Simulation summary

* TiMo4In (F-43m, no. 216): DFT-HSE06 computed band gap 0.00 eV
* BeCu2PbSe4 (Aem2, no. 39): mBEEF computed band gap 0.00 eV
* γ-Ge3N4 (Fd-3m), -2.4% biaxial strain in the (110) plane: BLYP+D3(BJ) computed band gap 1.61 eV
* Fe6ZnGe (P4/mmm, no. 123): DFT-HSE06 (remark: doubtful: it relaxed to a cell whose proportions differ from the given one's by over 8%) computed band gap 0.00 eV
* C3H20N4S10 (Fmm2, no. 42), pressure: 0.5 GPa: PBE0 computed band gap 3.20 eV
* Ta5Mn4Ir (P4/mmm), +2.4% uniaxial strain along [110], other dimensions held: DFT-PBEsol computed band gap 0.00 eV
* LaInBi2 (P6/mmm), on the lattice of LaGaBi2: DFT-PBEsol computed band gap 0.00 eV
* Ge2Te3 (P-31m), +0.5% uniaxial strain along [0001]: rev-vdW-DF2 computed band gap 0.00 eV
* V5W2Cr (I4/mmm, no. 139): PBEsol+DMFT computed band gap 0.00 eV
* La4In5O13 (Pbam, no. 55): r2SCAN+D4 computed band gap 0.00 eV
* InMgSb (R3m), -2.4% biaxial strain in the (0001) plane: DFT-HSE06 computed band gap 0.00 eV
* Lu6Se5 (C2/m, no. 12), under biaxial strain of -1.6% in the (001) plane: r2SCAN+D3(BJ)-ATM computed band gap 0.00 eV
* Ru3PtNi2 (Pmma): DFT-HSE06 computed band gap 0.00 eV
* Cs2Na3Br5 (C2/m, no. 12), cell parameters taken from Rb2Na3Br5: RS-DDH computed band gap 6.90 eV
* In3AlSb4 (P4/mmm, no. 123): MS2 computed band gap 0.00 eV
* NiAu4 (Immm, no. 71), cell parameters taken from PdAu4: DFT-HSE06 computed band gap 0.00 eV
* MgLa4Ag2Zn (R-3m, no. 166): r2SCAN+D3(BJ) computed band gap 0.00 eV
* MnGa2Al6 (P-62c, no. 190): DFT-PBEsol computed band gap 0.00 eV
* GaAl6BN8 (P3m1, no. 156): rev-vdW-DF2 computed band gap 3.59 eV
* C10H6N2Se2 (P-1, no. 2): rVV10 computed band gap 0.39 eV
* HfV8Mo2W (P3m1, no. 156), pressure: 10 GPa: DFT-PBEsol computed band gap 0.00 eV
* C14H10N4O4 (P-1, no. 2): r2SCAN0 computed band gap 5.25 eV
* BeSiAs2 (Amm2, no. 38): DFT-HSE06 computed band gap 0.57 eV
* Sr4ZnO5 (I4/m, no. 87): DFT-HSE06 computed band gap 4.03 eV
* CdHg3S4 (R3m, no. 160): LAK computed band gap 0.25 eV
* ScAu6Zn (C2/m, no. 12), P4/mmm ordered phase: DFT-HSE06 computed band gap 0.00 eV
* HgZn3SSe3 (Cm, no. 8), under biaxial strain of -1.2% in the (001) plane: DFT-HSE06 computed band gap 1.58 eV
* Mg3MnO4 (Pmmm, no. 47), under biaxial strain of +0.8% in the (010) plane: DFT-PBEsol computed band gap 1.34 eV
* VCuCd2 (P4/mmm): LDA (VWN) (remark: not the ground state) computed band gap 0.00 eV
* RbKZnSe (F-43m, no. 216), cell parameters taken from RbKZnTe: DD-r2SCANH computed band gap 2.76 eV
* RhNiP (P4/nmm, no. 129): DFT-PBEsol computed band gap 0.00 eV
* scandium(III) nitride (ScN) (P-6m2, no. 187): DFT-r2SCAN computed band gap 0.19 eV; vs measured: ScN (rock salt, Fm-3m): band gap = 1.2 eV (ARPES)